[PBEsol, with HSE06's band energies] zinc blende boron antimonide, carriers: both: ambipolar mobility = 758 cm2/V·s
[r²SCAN] trigonal Ca2 P4 Pt2 Sr1 Zn2 (P-3m1): volume per atom = 20 Å^3/atom
[HSE06] 3R-molybdenum ditelluride: calculated E_gap = 1.2 eV [measured: MoTe2 (2H, P63/mmc): band gap 0.88 eV (300 K, infrared measurement at ambient conditions)]
[r²SCAN] tetragonal Ca1 Co2 Fe2 (I4/mmm): calculated density = 5.64 g/cm^3, decomposition energy ΔE_d (compound minus competing phases) = 423 meV per atom, E_coh = 3.92 eV/atom, total DOS at the Fermi energy = 0.42 per eV per atom
[HSE06+D3] 4H-gallium(II) selenide: calculated E_gap = 1.7 eV [measured: GaSe (P63mc): band gap 3.5 eV (film, 1 layer, 77 K, scanning tunnelling spectroscopy)]
[r²SCAN+rVV10] monoclinic S6 Sc1 Ta2 (C2/m): a-axis plasma energy ħω_p = 2.07 eV, b-axis plasma energy ħω_p = 4.15 eV, intraband plasma frequency for c-axis polarisation = 1.62 eV, largest plasma energy ħω_p along any direction = 4.15 eV
[r²SCAN] ThSi2-type uranium disilicide: volume per atom = 19 Å^3/atom [measured: volume 18.14 Å³/atom (diffraction)]
[r²SCAN] Ba3Bi4O12 (Im-3m): E_form = -1.7 eV/atom
[Boltzmann equation in PET-MAD, on a structure that the potential relaxed and DFT didn't] monoclinic ordered K0.5Na0.25Li0.25Si (P2_1/c), temperature: 300: relative weight of the Wigner coherence term in κ_lat at 300 K (BTE with an ML interatomic potential) = 35.00 %, fractional four-phonon scattering rate Γ_4/Γ_tot of heat-carrying phonons at 300 K from the Boltzmann transport equation (BTE) using an ML interatomic potential = 12.0 %, thermal-conductivity-weighted median phonon mean free path at 300 K from the BTE with a machine-learning interatomic potential = 7.2 nm, lattice thermal conductivity κ_a at 300 K (Boltzmann transport, ML potential) = 0.63 W/m·K, lattice thermal conductivity along the b axis at 300 K from the Boltzmann transport equation with a machine-learning potential = 0.89 W/m·K, lattice thermal conductivity along [001] at 300 K obtained by solving the BTE with MLIP force constants = 0.52 W/m·K
[r²SCAN+rVV10] tetragonal Ga2 Sn1 Te1 (I-42d): E_form = -0.2 eV/atom
[r²SCAN] tetragonal N4 Nb2 Ta1 (P4/mmm): absolute reflectance anisotropy between polarizations at 633 nm = 8 points
[r²SCAN] CaZnO2 (R-3m): calculated density = 4.94 g/cm^3, E_coh = 4.63 eV/atom